Calculated properties

With DFT (LDA), we obtain for a 2D sheet of ordered MoSe1.25S0.75 in Cm, monoclinic (layer count 2) (remark: doubtful) an ionization potential of 5.41 eV. Calculations on the (11-20) face of BrI2Na3 in P-6m2, hexagonal (4.3 Å thick) with DFT-PBEsol yield an ionization potential of 6.56 eV. Calculations on the (0001) surface of ilmenite NiTiO3 in R-3 (9.2 Å film) with DFT-PBE yield an ionization potential of 5.33 eV. Calculations on a sheet of SiS2 with DFT-HSE06 yield an ionization potential of 7.36 eV. Calculations on the (010) face of Al2As2GaP in Imm2, orthorhombic (12.0 Å thick) with DFT-HSE06 yield an ionization potential of 5.73 eV. With PBE+D3(BJ), we obtain for the (110) surface of chalcopyrite AgGaS2 in I-42d (18.0 Å film) an ionization potential of 5.76 eV. With DFT-PBE, we obtain for the (10-10) surface of Ge3Sn in P-3m1 (10.8 Å film, hydrogen-capped) an ionization potential of 4.29 eV. In the lab, SnO2 (rutile, P42/mnm) shows an ionisation energy of 8.5 eV. With DFT-PBE, we obtain for the (001) surface of rutile SnO2 in P42/mnm (6.4 Å film) an ionization potential of 6.91 eV. With DFT-PBEsol, we obtain for the (010) surface of Al2Se3 in Cc (10.0 Å film) an ionization potential of 5.89 eV. Calculations on the (11-20) face of CuPt-ordered GaP0.5As0.5 in R3m, rhombohedral (6.0 Å thick) with HSE06@PBE yield an ionization potential of 5.58 eV. Measurements on InSb (F-43m) find an ionisation energy of 4.77 eV (photothreshold). With DFT-HSE06, we obtain for the (10-10) face of wurtzite InSb (12.0 Å thick) an ionization potential of 4.88 eV. Calculations on the (11-20) face of CHgOSn in R3m, rhombohedral (3.6 Å thick) with DFT-PBE yield an ionization potential of 5.25 eV. Calculations on a thin (001)-oriented layer of BaHfLa2O6 (roughly 9 angstroms thick, using the ordered phase's crystallographic axes, outermost lanthanum atoms replaced by bismuth) with DFT-PBE yield an ionization potential of 5.24 eV. Calculations on a sheet of WMoTe4 in Pmma (1 layer) with HSE06@PBE yield an ionization potential of 4.87 eV. Calculations on the (110) face of cubic AlP (5.8 Å thick) with DFT (LDA) yield an ionization potential of 5.73 eV. Calculations on a 2D sheet of ordered GaTe0.5Se0.5 in R3m, rhombohedral (layer count 4) with PBE+D3(BJ) (remark: doubtful) yield an ionization potential of 5.40 eV.